HSEsol predicts that monoclinic FeCaO2Cl in No. 12 (remark: not the ground state) has a theoretical largest Eg near the Fermi energy of 2.805 eV, a theoretical HOMO-LUMO energy gap ΔEHL of 2.805 eV and a largest atomic spin magnetic moment of 4.026 Bohr magnetons.
Experimentally, SnO2 (P42/mnm) has a band gap of 3.6 eV (n-type). LAK gives a silicon atom occupying an oxygen lattice site in rutile tin dioxide in No. 136 (sublattice concentration 1/16) a theoretical largest Eg near the Fermi energy of 1.255 eV and a theoretical HOMO-LUMO energy gap ΔEHL of 0.382 eV.
r2SCAN predicts that an arsenic atom occupying a selenium lattice site in hexagonal Zn4S3Se in No. 186 (sublattice concentration 1/6) has a theoretical largest Eg near the Fermi energy of 1.694 eV and a theoretical HOMO-LUMO energy gap ΔEHL of 0.000 eV.
HSE06 predicts that Al substituting for Cd (3-fold site) in Cd2InSbO6 in R3 (1 in 6) has a theoretical largest Eg near the Fermi energy of 1.836 eV and a theoretical HOMO-LUMO energy gap ΔEHL of 0.000 eV.
In the lab, SiO2 (quartz, P3121) shows a band gap of 9.0 eV (approximate). r2SCAN+rVV10 gives triclinic SiO2 (silica) in No. 1 a theoretical largest Eg near the Fermi energy of 6.416 eV and a theoretical HOMO-LUMO energy gap ΔEHL of 6.416 eV.
AM05 predicts that monoclinic Nb2ZrMgO8 in No. 3 has a theoretical largest Eg near the Fermi energy of 3.417 eV and a theoretical HOMO-LUMO energy gap ΔEHL of 3.417 eV.
Measurements on Ca3V2O8 (R3c) find a band gap of 3.55 eV (powder, UV-vis diffuse reflectance). HSE06 predicts that monoclinic Ca3V2O8 (calcium orthovanadate) in No. 12 has a theoretical largest Eg near the Fermi energy of 5.067 eV and a theoretical HOMO-LUMO energy gap ΔEHL of 5.067 eV.
HSE06 predicts that a neutral selenium self-interstitial in orthorhombic Cd4SSe3 in No. 38 (simulation box of 32 atoms) has a theoretical largest Eg near the Fermi energy of 1.475 eV and a theoretical HOMO-LUMO energy gap ΔEHL of 1.475 eV.
HSE06 predicts that a neutral S-on-Se antisite in Na2Ga2O2SSe in Pm (32-atom cell) has a theoretical largest Eg near the Fermi energy of 3.618 eV and a theoretical HOMO-LUMO energy gap ΔEHL of 3.618 eV.
DD-r2SCANH predicts that a neutral Te interstitial in W2SeTe3 in P-3m1 (48-atom cell) (remark: doubtful: the cells may differ in a second way, such as a distortion that only some of them made, so their differences needn't come from the stated change) has a theoretical largest Eg near the Fermi energy of 0.354 eV and a theoretical HOMO-LUMO energy gap ΔEHL of 0.354 eV.
PBE0 predicts that a fluorine atom occupying an oxygen lattice site (4-fold site) in tetragonal Zr3SiO8 in No. 121 (sublattice concentration 1/32) has a theoretical largest Eg near the Fermi energy of 4.630 eV, a theoretical HOMO-LUMO energy gap ΔEHL of 1.677 eV, a total magnetic moment per cell of 1 Bohr magnetons and a largest atomic spin magnetic moment of 0.481 Bohr magnetons.
PBEsol+U+D3 gives Ca substituting for Mg in MgHgO2 in R-3m (1 in 13) a theoretical largest Eg near the Fermi energy of 1.810 eV and a theoretical HOMO-LUMO energy gap ΔEHL of 1.810 eV.
HSE06 gives an aluminum atom occupying a zinc lattice site (next to 4 Te) in orthorhombic Zn3STe2 in No. 21 (sublattice concentration 1/12) a theoretical largest Eg near the Fermi energy of 1.090 eV and a theoretical HOMO-LUMO energy gap ΔEHL of 0.000 eV.
When MgGeO3 (Pbca) is measured, the optical gap is 5.68 eV (polycrystal, 295 K, diffuse reflectance). mTASK gives ilmenite-type magnesium metagermanate a theoretical largest Eg near the Fermi energy of 6.291 eV and a theoretical HOMO-LUMO energy gap ΔEHL of 6.291 eV.
HSEsol+SOC predicts that a neutral zirconium-on-titanium antisite (site 2 of 2) in trigonal Sn2Ti2ZrS10 in No. 156 (simulation box of 45 atoms) has a theoretical largest Eg near the Fermi energy of 1.206 eV and a theoretical HOMO-LUMO energy gap ΔEHL of 1.206 eV.
HSE06 gives an antimony atom occupying an arsenic lattice site (site 2 of 6) in triclinic In7PAs6 in No. 1 (sublattice concentration 1/12) a theoretical largest Eg near the Fermi energy of 0.445 eV and a theoretical HOMO-LUMO energy gap ΔEHL of 0.445 eV.
vdW-DF-C09 gives P substituting for O (3-fold site) in a sheet of PdSeO3 (1 in 18) a theoretical largest Eg near the Fermi energy of 0.416 eV and a theoretical HOMO-LUMO energy gap ΔEHL of 0.416 eV.
HSE06 predicts that P substituting for Sb in a sheet of SbBO3 (1 in 6) has a theoretical largest Eg near the Fermi energy of 4.727 eV and a theoretical HOMO-LUMO energy gap ΔEHL of 4.727 eV.
HSE06 gives a chromium atom occupying a germanium lattice site in monoclinic Ga2Ge2O7 in No. 14 (sublattice concentration 1/8) a theoretical largest Eg near the Fermi energy of 3.470 eV, a theoretical HOMO-LUMO energy gap ΔEHL of 3.470 eV and a total magnetic moment per cell of 2 Bohr magnetons.
LDA gives a silicon atom occupying an aluminum lattice site (next to 2 As and 2 P) in triclinic Al2In6P5As3 in No. 1 (sublattice concentration 1/4) a theoretical largest Eg near the Fermi energy of 0.297 eV and a theoretical HOMO-LUMO energy gap ΔEHL of 0.000 eV.
r2SCAN0 gives a neutral arsenic vacancy (site 1 of 2) in orthorhombic Al2Ga2PAs3 in No. 38 (simulation box of 32 atoms) (remark: doubtful: the run may have ended in a false, metastable or unconverged electronic or spin state) a theoretical largest Eg near the Fermi energy of 0.632 eV, a total magnetic moment per cell of 0.000 Bohr magnetons and a largest atomic spin magnetic moment of 0.000 Bohr magnetons.
When Mo2Se3Te (alloy, P63/mmc) is measured, the optical gap is 1.42 eV (1 layer, photoluminescence peak). rev-vdW-DF2 predicts that Mo2Se3Te in R3m has a theoretical largest Eg near the Fermi energy of 0.660 eV and a theoretical HOMO-LUMO energy gap ΔEHL of 0.660 eV.
GW (G₀W₀@r2SCAN) predicts that a selenium atom occupying an oxygen lattice site (site 2 of 3) in orthorhombic Zn3HgO4 in No. 31 (sublattice concentration 1/16) (remark: doubtful) has a theoretical largest Eg near the Fermi energy of 0.660 eV.
r2SCAN predicts that a phosphorus atom occupying an oxygen lattice site (site 1 of 3) in monoclinic Cs2CO3 (cesium carbonate) in No. 14 (sublattice concentration 1/12) has a theoretical largest Eg near the Fermi energy of 1.902 eV and a theoretical HOMO-LUMO energy gap ΔEHL of 1.456 eV.
HSE06 gives a neutral sulfur vacancy (next to 1 Cd and 3 Zn) in monoclinic Zn3Cd2S3Se2 in No. 8 (simulation box of 30 atoms) a theoretical largest Eg near the Fermi energy of 1.970 eV and a theoretical HOMO-LUMO energy gap ΔEHL of 1.970 eV.
PBEsol gives an iodine atom occupying a tellurium lattice site (next to 3 In, 2 Pb and 1 Th) in monoclinic PbIn2ThTe4 in No. 10 (sublattice concentration 1/16) a theoretical largest Eg near the Fermi energy of 0.247 eV and a theoretical HOMO-LUMO energy gap ΔEHL of 0.000 eV.
When undoped Ta2O5 (phase not stated) is measured, the band gap is 3.9 eV. AM05 predicts that a tellurium atom occupying a tantalum lattice site in orthorhombic Ta2O5 (tantalum pentoxide) in No. 65 (doped with 12.5% tellurium) has a theoretical largest Eg near the Fermi energy of 0.771 eV and a theoretical HOMO-LUMO energy gap ΔEHL of 0.000 eV.
HSE06 gives an antimony atom occupying a tellurium lattice site (site 1 of 2) in monoclinic Sn5PbTe6 in No. 12 (sublattice concentration 1/18) (remark: doubtful: the cells may differ in a second way, such as a distortion that only some of them made, so their differences needn't come from the stated change) a theoretical largest Eg near the Fermi energy of 0.361 eV.
r2SCAN gives a sheet of Sn3S4Se2 a theoretical largest Eg near the Fermi energy of 1.579 eV and a theoretical HOMO-LUMO energy gap ΔEHL of 1.579 eV.
HSE06 gives a neutral antimony vacancy in tetragonal MnLiSb in No. 129 (simulation box of 24 atoms) a theoretical largest Eg near the Fermi energy of 0.637 eV and a theoretical HOMO-LUMO energy gap ΔEHL of 0.000 eV.
HSE06 gives a titanium atom occupying an indium lattice site in monoclinic InCaO2Cl in No. 12 (sublattice concentration 1/6) a theoretical largest Eg near the Fermi energy of 4.169 eV and a theoretical HOMO-LUMO energy gap ΔEHL of 0.000 eV.
DD-r2SCANH gives a tellurium atom occupying a selenium lattice site in hexagonal YSeF (yttrium fluoroselenide) in No. 194 (sublattice concentration 1/18) a theoretical largest Eg near the Fermi energy of 3.164 eV and a theoretical HOMO-LUMO energy gap ΔEHL of 3.164 eV.